Within r2SCAN, Sc$_{2}$Sn$_{3}$ [Immm] is found to have a crystallographic density D$_{x}$ of 6.042 g/cm³, a mean NN distance of 2.975 Å, a lattice parameter along the a axis of 4.135 Å, a length of lattice vector b of 7.245 Å, a unit-cell parameter c of 8.185 Å and an average distance from the Sn site to the atoms in its nearest-neighbour shell of 3.060 Å.
Within r2SCAN, CoReS$_{4}$ [Cmmm] is found to have a crystallographic density D$_{x}$ of 6.202 g/cm³, a mean NN distance of 2.268 Å, a lattice parameter along the a axis of 7.446 Å, a length of lattice vector b of 7.571 Å, a unit-cell parameter c of 3.546 Å and an average distance from the S site to its 3 nearest neighbors of 2.297 Å.
Within r2SCAN, Al$_{5}$Ru$_{6}$Sn [Cmmm] is found to have a crystallographic density D$_{x}$ of 8.613 g/cm³, a mean NN distance of 2.584 Å, a lattice parameter along the a axis of 4.275 Å, a length of lattice vector b of 12.82 Å, a unit-cell parameter c of 6.049 Å and an average distance from the Sn site to its 8 nearest neighbors of 2.651 Å.
Within PBEsol, AsFeMn$_{2}$ [F-43m] (+1% (110) biaxial strain) is found to have a crystallographic density D$_{x}$ of 8.825 g/cm³, a mean NN distance of 2.432 Å, a minimum first-shell distance around Fe of 2.430 Å, a d$_{max}$ from Fe to its first coordination shell of 2.470 Å and a relative change in the (110) interplanar spacing of -0.863 %.
Within r2SCAN, Hf$_{3}$KO$_{2}$ [Immm] is found to have a crystallographic density D$_{x}$ of 9.539 g/cm³, a mean NN distance of 2.173 Å, a lattice parameter along the a axis of 7.389 Å, a length of lattice vector b of 7.408 Å, a unit-cell parameter c of 7.716 Å and an average distance from the K site to its 3 nearest neighbors of 2.564 Å.
Al$_{3}$C$_{3}$Sc [P6$_{3}$/mmc] was studied in r2SCAN, where its crystallographic density D$_{x}$ equals 3.317 g/cm³, its mean NN distance equals 2.061 Å, its lattice parameter along the a axis equals 3.346 Å, its unit-cell parameter c equals 16.72 Å and its average distance from the Al site to the atoms in its nearest-neighbour shell equals 2.016 Å. When it is measured, a = 3.355, c = 16.776 Å.
Se$_{4}$Te$_{2}$Ti$_{3}$ [C2/m] was studied in r2SCAN+D3(BJ), where its crystallographic density D$_{x}$ equals 5.560 g/cm³, its mean NN distance equals 2.583 Å, its lattice parameter along the a axis equals 14.11 Å, its length of lattice vector b equals 3.596 Å, its unit-cell parameter c equals 8.860 Å and its lattice parameter β (conventional cell) equals 108.2 deg.
Within r2SCAN, Co$_{2}$MnSe$_{4}$ [C2/m] is found to have a crystallographic density D$_{x}$ of 6.405 g/cm³, a mean NN distance of 2.428 Å, a lattice parameter along the a axis of 12.80 Å, a length of lattice vector b of 3.612 Å, a unit-cell parameter c of 6.248 Å and a lattice parameter β (conventional cell) of 118.7 deg.
Within r2SCAN+D3(BJ), In$_{6}$S$_{2}$Se$_{2}$Te$_{5}$ [C2/m] is found to have a crystallographic density D$_{x}$ of 6.011 g/cm³, a mean NN distance of 2.715 Å, a lattice parameter along the a axis of 21.43 Å, a length of lattice vector b of 4.085 Å, a unit-cell parameter c of 10.06 Å and a lattice parameter β (conventional cell) of 103.8 deg.
NaSnPO5 [C2/c] was studied in HSE06, where its crystallographic density D$_{x}$ equals 4.342 g/cm³, its mean NN distance equals 1.718 Å, its lattice parameter along the a axis equals 6.836 Å, its length of lattice vector b equals 8.702 Å, its unit-cell parameter c equals 7.170 Å and its lattice parameter β (conventional cell) equals 115.0 deg.
Nb3V5Pt [Imm2] was studied in r2SCAN, where its crystallographic density D$_{x}$ equals 8.903 g/cm³, its mean NN distance equals 2.638 Å, its lattice parameter along the a axis equals 3.182 Å, its length of lattice vector b equals 9.176 Å, its unit-cell parameter c equals 9.307 Å and its average distance from the Pt site to its 14 nearest neighbors equals 2.896 Å.
Within r2SCAN, La$_{3}$O [R-3c] is found to have a crystallographic density D$_{x}$ of 6.466 g/cm³, a mean NN distance of 2.594 Å, a lattice parameter along the a axis of 6.592 Å, a unit-cell parameter c of 17.72 Å and an average distance from the La site to its 2 nearest neighbors of 2.594 Å.
Within PBEsol, Au$_{2}$F$_{4}$O$_{2}$Ru [C2/m] is found to have a crystallographic density D$_{x}$ of 7.130 g/cm³, a mean NN distance of 1.889 Å, a lattice parameter along the a axis of 11.85 Å, a length of lattice vector b of 5.119 Å, a unit-cell parameter c of 5.011 Å and a lattice parameter β (conventional cell) of 112.5 deg.
AuBi$_{4}$CuIn$_{2}$ [P3m1] was studied in r2SCAN, where its crystallographic density D$_{x}$ equals 10.01 g/cm³, its mean NN distance equals 2.926 Å, its lattice parameter along the a axis equals 4.528 Å, its unit-cell parameter c equals 12.39 Å and its average distance from the Bi site to the atoms in its nearest-neighbour shell equals 3.024 Å.
La2Rh4FeAs3 [P-4m2] was studied in PBEsol, where its crystallographic density D$_{x}$ equals 9.087 g/cm³, its mean NN distance equals 2.596 Å, its lattice parameter along the a axis equals 4.179 Å, its unit-cell parameter c equals 10.15 Å and its average distance from the Fe site to its 4 nearest neighbors equals 2.445 Å.
Within HSE06+D3, methane (CH$_{4}$) [I-43m] (at a pressure of 0.5 GPa) (remark: doubtful: the pseudopotential, basis or grid may have caused an error) is found to have a crystallographic density D$_{x}$ of 0.626 g/cm³.
Within PBEsol, strontium carbide (SrC$_{2}$) [C2/m] is found to have a crystallographic density D$_{x}$ of 3.289 g/cm³, a mean NN distance of 1.752 Å, a lattice parameter along the a axis of 7.504 Å, a length of lattice vector b of 4.047 Å, a unit-cell parameter c of 7.785 Å and a lattice parameter β (conventional cell) of 107.5 deg. In experiments on SrC2 (I4/mmm), the density is 3.26 g/cm³ (X-ray density).
InO$_{6}$SbSc$_{2}$ [R3] was studied in r2SCAN, where its crystallographic density D$_{x}$ equals 5.502 g/cm³, its mean NN distance equals 2.106 Å, its lattice parameter along the a axis equals 5.562 Å, its unit-cell parameter c equals 14.28 Å and its average distance from the In site to its 3 nearest neighbors equals 2.195 Å.
Within HSE06, AlCsTe$_{2}$ [C2/c] is found to have a crystallographic density D$_{x}$ of 4.019 g/cm³, a mean NN distance of 2.978 Å, a lattice parameter along the a axis of 8.455 Å, a length of lattice vector b of 13.46 Å, a unit-cell parameter c of 6.576 Å and a lattice parameter β (conventional cell) of 113.5 deg.
Within PBEsol, Sn$_{3}$Te [I-4] is found to have a crystallographic density D$_{x}$ of 7.105 g/cm³, a mean NN distance of 3.065 Å, a lattice parameter along the a axis of 11.91 Å, a unit-cell parameter c of 6.375 Å and an average distance from the Sn site to the atoms in its nearest-neighbour shell of 3.525 Å.
Within PBEsol, AlB2-type tungsten diboride is found to have a crystallographic density D$_{x}$ of 13.10 g/cm³, a mean NN distance of 1.960 Å, a lattice parameter along the a axis of 3.013 Å, a unit-cell parameter c of 3.313 Å and an average distance from the W site to its 12 nearest neighbors of 2.402 Å. In the lab, it shows a = 3.02, c = 3.05 Å (diffraction). In the lab, WB2 (hexagonal) shows a density of 12.75 g/cm³.
AgBi$_{2}$Te$_{4}$Ti [P2/m] (at a pressure of 2 GPa) was studied in PBEsol, where its crystallographic density D$_{x}$ equals 8.655 g/cm³, its mean NN distance equals 2.863 Å and its average distance from the Ti site to its 6 nearest neighbors equals 2.748 Å.
Within r2SCAN, Bi$_{2}$S$_{7}$Sr$_{2}$ [Imma] is found to have a crystallographic density D$_{x}$ of 4.655 g/cm³, a mean NN distance of 2.705 Å, a lattice parameter along the a axis of 10.27 Å, a length of lattice vector b of 10.85 Å, a unit-cell parameter c of 10.47 Å and an average distance from the S site to the atoms in its nearest-neighbour shell of 2.624 Å.
Within PBEsol, InMg$_{3}$Te$_{4}$ [Cmmm] is found to have a crystallographic density D$_{x}$ of 5.411 g/cm³, a mean NN distance of 2.965 Å, a lattice parameter along the a axis of 8.478 Å, a length of lattice vector b of 11.99 Å, a unit-cell parameter c of 4.214 Å and an average distance from the In site to its 6 nearest neighbors of 3.046 Å.
Within PBEsol, Co$_{2}$Cu$_{3}$Pt$_{3}$ [Pm] is found to have a crystallographic density D$_{x}$ of 14.62 g/cm³, a mean NN distance of 2.526 Å, a lattice parameter along the a axis of 5.239 Å, a length of lattice vector b of 3.693 Å, a unit-cell parameter c of 5.734 Å and a lattice parameter β (conventional cell) of 113.8 deg.
Ca5Au4Mg [P4/mmm] was studied in r2SCAN, where its crystallographic density D$_{x}$ equals 6.718 g/cm³, its mean NN distance equals 3.145 Å, its lattice parameter along the a axis equals 3.649 Å and its average distance from the Mg site to its 14 nearest neighbors equals 3.601 Å.
RbCaH3 [Pm-3m] (+1.6% biaxial strain in the (001) plane) was studied in HSE06, where its crystallographic density D$_{x}$ equals 2.239 g/cm³, its mean NN distance equals 2.465 Å, its minimum first-shell distance around Rb equals 3.219 Å, its d$_{max}$ from Rb to its first coordination shell equals 3.255 Å and its relative change in the (001) interplanar spacing equals -0.645 %.
Nb$_{4}$W [I4/m] was studied in r2SCAN, where its crystallographic density D$_{x}$ equals 10.54 g/cm³, its mean NN distance equals 2.801 Å, its lattice parameter along the a axis equals 7.336 Å, its unit-cell parameter c equals 3.253 Å and its average distance from the W site to its 8 nearest neighbors equals 2.801 Å.
Within rev-vdW-DF2, S$_{2}$Se$_{4}$Te$_{4}$Ti$_{5}$ [P3m1] is found to have a crystallographic density D$_{x}$ of 5.412 g/cm³, a mean NN distance of 2.591 Å, a lattice parameter along the a axis of 3.574 Å, a unit-cell parameter c of 31.34 Å and an average distance from the Ti site to its 6 nearest neighbors of 2.618 Å.
Within r2SCAN, SeSn$_{2}$Te$_{3}$Zn$_{2}$ [I4/mmm] is found to have a crystallographic density D$_{x}$ of 6.445 g/cm³, a mean NN distance of 2.924 Å, a lattice parameter along the a axis of 5.935 Å, a unit-cell parameter c of 12.14 Å and an average distance from the Zn site to its 6 nearest neighbors of 2.994 Å.
Within r2SCAN+rVV10, HfPt2Se6 [C2/m] is found to have a crystallographic density D$_{x}$ of 8.354 g/cm³, a mean NN distance of 2.536 Å, a lattice parameter along the a axis of 13.87 Å, a length of lattice vector b of 3.730 Å, a unit-cell parameter c of 8.305 Å and a lattice parameter β (conventional cell) of 105.3 deg.
FeGaLa$_{3}$S$_{7}$ [P6$_{3}$] (AFM, alternating (0001) planes) was studied in PBEsol, where its crystallographic density D$_{x}$ equals 4.925 g/cm³ and its mean NN distance equals 2.472 Å.